Computed values

| compound | symmetry | system | method | result | observed |
|---|---|---|---|---|---|
| Ti2B2C | R-3m | dilute Cu solute | r2SCAN | solution energy of Cu 1.94 eV; Cu dissolution enthalpy under solute-saturated conditions 1.94 eV; volume change per Cu solute atom 8.9 Å³; ΔH_sol(saturation) − ΔH_sol(elemental reference) 0.00 eV | - |
| Zn4GeTe5 | I-4 | - | r2SCAN+rVV10 | incompressibility 47 GPa | - |
| Ti19S20 | Cm | - | r2SCAN | theoretical density 4.33 g/cm³; decomposition energy ΔE_d (compound minus competing phases) 30 meV atom⁻¹; E_coh per atom 5.42 eV atom⁻¹; density of states at the Fermi level 0.22 per eV per atom | - |
| KIr8Ga6Bi2 | P4/mmm | - | r2SCAN | surface energy weighted by Wulff facet area fractions 0.46 J/m²; percentage area of the main crystallographic form in the equilibrium habit 75 %; flatness of the Wulff polyhedron 6.29; elongation of the equilibrium crystal habit 1; sphericity of the Wulff shape 0.56; 5 nm particle formation energy -0.246 eV atom⁻¹ | - |
| Ca3Hf2O7 | Cmc2_1 | - | r2SCAN | volume 13.3 A^3/atom | - |
| Na4ZnWN4 | I222 | - | HSE06 | formation energy per atom -0.29 eV atom⁻¹ | - |
| Ba3HfTi2O9 | P-3m1 | - | r2SCAN | incompressibility 177 GPa | - |
| Ta12Au6N5 | C2/m | - | r2SCAN | incompressibility 226 GPa | - |
| GaAsO4 | P2_1/c | (11-1) facet | band alignment in G0W0 (on r2SCAN's bands) | quasiparticle ionisation energy (IE) from G_0W_0 9.63 eV; depth of the G0W0 conduction band minimum below the vacuum level at the most stable surface 5.82 eV | - |
| As6S5 | P1 | - | r2SCAN+rVV10 | volume 25.6 A^3/atom | - |
| Pd2Hg5 | Ibam | - | r2SCAN | volume 20.3 A^3/atom | Pd2Hg5 (P4/mbm): volume = 19.39 Å³/atom (diffraction) |
| Fr2AgVSe4 | Fddd | - | HSE06 | theoretical lowest direct bandgap 2.23 eV; theoretical fundamental gap including spin–orbit effects 1.97 eV | - |
| BaLa2AlO4N | I4/mcm | - | r2SCAN+rVV10 | magnetic moment per atom 0.00 μ_B/atom | - |
| BSCl | P3m1 | (0001) facet | r2SCAN+rVV10 | specific surface energy 0.15 J/m² | - |
| ZnBe2S3 | Imm2 | - | r2SCAN+rVV10 | theoretical density 3.13 g/cm³; decomposition energy ΔE_d (compound minus competing phases) 16 meV atom⁻¹; E_coh per atom 4.25 eV atom⁻¹ | - |
| BeHf4Zr2Cl12 | P1 | neutral Cl vacancy, Cl-rich | r2SCAN+rVV10 | formation energy E_f 4.75 eV | - |